Calculated properties

Task: estimate the PBE result for GeS2 [#180].
Answer: electron effective mass 0.17 m_e

Task: estimate the PET-OMat-S (machine-learned potential) result for Y2Sc4GaN7 [#160].
Answer: formation enthalpy -1.6 eV/atom

Task: estimate the PBE result for Ti2MoCo [#10].
Answer: D_calc 7.163 g/cm3, mean distance to the closest neighbouring atom 2.577 Å, a-axis lattice constant 2.754 Å, b 4.141 Å, unit-cell edge length c 5.142 Å and lattice angle β of the conventional cell 97.75 °

Task: estimate the PBEsol result for CdHgPBr [#25] (+1% uniaxial strain along [010]).
Answer: a-axis lattice constant 4.435 Å, b 4.499 Å, unit-cell edge length c 5.863 Å, D_calc 6.016 g/cm3, mean distance to the closest neighbouring atom 2.539 Å and minimum first-shell coordination distance d_min of Br 2.789 Å

Q: What does LDA+SOC give for 1T-RhTe2 [#164]?
A: The density of states within about 0.2 eV of the Fermi energy is 0.539 states/eV per atom and the mean carrier speed at the Fermi energy is 5.904 10⁵ m/s.

Task: estimate the SevenNet-0 (machine-learned potential) result for CO2 [#180].
Answer: mean atomic volume 8 Å³ per atom
In experiments on CO2 (Pa-3), the volume is 14.82 Å³/atom (150 K, diffraction).

Task: estimate the PBEsol result for Mg2ZnCdO4 [#115] (+2% uniaxial strain along [110], other dimensions held).
Answer: electron effective mass 0.23 m_e

Q: What does PBE+U give for Li4TiCrO6 [#5]?
A: The net spin moment is 0.2 Bohr magnetons per atom.

Task: estimate the PBEsol result for 2H-SiC [P63mc] (+0.75% shear strain between [1-100] and [0001]).
Answer: εs 11
When unstrained SiC (4H, P63mc) is measured, the static permittivity is 9.7 (300 K).

Task: estimate the PBE result for orthorhombic tridymite (SiO2) [#20] (+1% uniaxial strain along [010]).
Answer: calculated Eg^dir 5.516 eV
Measurements on unstrained SiO2 (P42/mnm) find an optical gap of 8.75 eV (single crystal, 290 K, optical absorption threshold).

Task: estimate the PBE result for YScAlN3 [#44] (at 8 GPa) (remark: doubtful).
Answer: electron effective mass 0.28 m_e

Task: estimate the PBEsol result for NbZr2O6 [P-3m1].
Answer: mean atomic volume 11 Å³ per atom

Q: What does PET-OMat-S+D3(BJ) (machine-learned potential) give for TaNb2N3 [Cm]?
A: The formation enthalpy is -1.2 eV/atom.

Task: estimate the MACE-MPA-0 (machine-learned potential) result for Mg3Zn5O8 [Cm].
Answer: mean atomic volume 13 Å³ per atom

Task: estimate the PBE result for Ag2BrI [#12] (+3.6% shear strain between [010] and [100]) (remark: doubtful).
Answer: orientationally averaged effective hole mass (harmonic average) 0.518 m_e

Task: estimate the PBE result for CaF2 [Fm-3m] (-2.4% biaxial strain in the (001) plane).
Answer: one-third of the trace of the high-frequency dielectric tensor 2.322
When unstrained CaF2 (Fm-3m) is measured, the electronic permittivity is 2.06.